DFT results

Within r2SCAN+U, LiCd2MoF8 (Cmmm) is found to have an electron mass parallel to the c-axis of 0.54 m0, an effective mass of electrons along the crystallographic b axis of 0.59 m0 and an electron effective mass along a of 0.61 m0.
scheelite-type barium tungsten oxide (I4$_{1}$/a) was studied in r2SCAN shifted to the HSE06 gap, where its long-wavelength refractive index equals 1.88, its electronic dielectric constant equals 3.52, its index of refraction at 589 nm equals 1.91, its optical anisotropy Δn in the long-wavelength limit equals 0.020, its birefringence (λ = 589 nm) equals 0.022 and its reciprocal dispersive power equals 42. Experiment gives it a refractive index of 1.84.
Sb-121 Moessbauer spectrometry of FeTiSbO$_{6}$ (P-31c) was studied in r2SCAN, where its Sb Mössbauer isomer shift with respect to InSb equals 8.08 mm/s, its Sb quadrupole coupling constant equals -1.70 mm/s, its electric field gradient V$_{zz}$ at Sb equals 3.88 ×10²¹ V/m² and its electric field gradient asymmetry η at the antimony nucleus equals 0.00.
Within r2SCAN, barium neodymium niobate (Ba$_{2}$NdNbO$_{6}$) (Fm-3m) (remark: 4f levels left out) is found to have a linear pressure coefficient of E$_{g}$ of 19.4 meV/GPa, a calculated V(dE_g/dV) of -2.74 eV, a calculated direct band gap deformation potential ∂E$_{g}$,dir/∂ln V of -2.55 eV and a K of 141 GPa.
Within r2SCAN + SOC, Na4Be2SnSi6O18·2H2O (C2/c) is found to have a r2SCAN-calculated gap including spin-orbit effects of 5.00 eV.
Ra$_{2}$NF (R-3m) was studied in r2SCAN+rVV10 shifted to the HSE06 gap, where its refractive index perpendicular to the c axis at 589 nm equals 2.52 and its refractive index n$_{c}$ at 589 nm equals 2.44.
ErCu2Ge2 (I4/mmm) was studied in r2SCAN, where its density of states at the Fermi energy equals 0.20 per eV per atom.
Within r2SCAN, Li2NpN2 (P-3m1) is found to have an electric field gradient V$_{zz}$ at Li of -0.101 ×10²¹ V/m², an electric field gradient asymmetry η at the lithium nucleus of 0.00, a magnitude of C$_{Q}$(Li) of 0.097 MHz, a Li NQR frequency ν$_{NQR}$ (highest line) of 0.049 MHz, an electric field gradient V$_{zz}$ at N of 0.24 ×10²¹ V/m² and an electric field gradient asymmetry η at the nitrogen nucleus of 0.00.